Computed values

CsNH2 [P1] by r2SCAN → formation energy -0.39 eV per atom; vs experiment: CsNH2 (P4/nmm): formation enthalpy -28.2 kcal/mol, or -0.306 eV/atom (298 K)
rhombohedral Re2RhBa4O12 [R3m] by r2SCAN → formation energy -2.38 eV per atom
monoclinic LiAsSeS [Pm] by r2SCAN → formation energy -0.68 eV per atom
tetragonal CaFr2At4 [I4/mmm] by r²SCAN+rVV10 → formation energy -1.55 eV per atom
Rb3Hg2MnCl9 [P-3m1] by r²SCAN+U+rVV10 → formation energy -1.55 eV per atom
orthorhombic Ga2RhSc [Cmcm] by r2SCAN → formation energy -0.81 eV per atom
C6H18Cl4P2Si [P21/c] by r²SCAN+rVV10 → formation energy -0.43 eV per atom
hexagonal SnIrLu [P-62m] by r2SCAN → formation energy -0.89 eV per atom
orthorhombic Bi4Au4Sr3 [Immm] by r²SCAN+rVV10 → formation energy -0.61 eV per atom
monoclinic WYbN3 [C2/c] by r2SCAN → formation energy -1.01 eV per atom
cubic InZnAgSc [F-43m] by r2SCAN → formation energy -0.31 eV per atom
B20 rhodium germanide [P2_13] by r2SCAN → formation energy -0.49 eV per atom; vs experiment: RhGe (Pnma): formation enthalpy -113.8 kJ/mol (direct synthesis calorimetry)
trigonal ordered Ba0.25Sr0.75Al2 [P3m1] by r2SCAN → formation energy -0.24 eV per atom
tetragonal Sn3PtMg4 [P4/mmm] by r2SCAN → formation energy -0.28 eV per atom
tetragonal Lu5Ge3O [I4/mcm] by r2SCAN → formation energy -1.42 eV per atom
Li2CmMo4PoO16 [P-4] by r2SCAN → formation energy -2.20 eV per atom